Computed values

When Cs₂Al₂As₂S (space group C2/m) is calculated with DFT (PBEsol), the formation energy is -0.79 eV/atom.

We ran DFT (PBEsol) on ZrPtAl (space group P-62m) and found that its formation energy is -1.06 eV/atom.

We ran PBEsol+DMFT on Fe5Ni (space group P4/mmm) (+3% uniaxial strain along [001]) (remark: not the ground state) and found that its largest lasting moment of a d shell in the paramagnet is 1.971 μB and its largest instantaneous moment of a d shell is 2.475 μB.

We ran DFT (r2SCAN) on SrRuNi (space group Imma) and found that its formation energy is 0.19 eV/atom.

When LaY4Au (space group P4/mmm) is calculated with hybrid DFT (HSE06) (remark: doubtful: it relaxed to a cell whose proportions differ from the given one's by over 8%), the bulk modulus is 43 GPa.

When strontium disilicide (SrSi₂) (space group P3̄m1) is calculated with DFT-LDA, the volume is 22.2 Å³/atom. Experimentally, SrSi2 (P4332) has a volume of 23.26 Å³/atom (diffraction).

We ran HISS on Mg₃Ti₄Al (space group P4/mmm) (fixed Mg₃Sc₄Al cell) and found that its calculated band gap is 0.00 eV.

When YLuO₃ (space group Pnma) is calculated with DFT (r2SCAN), the longest distance from Y to its first shell of neighbours is 2.618 Å.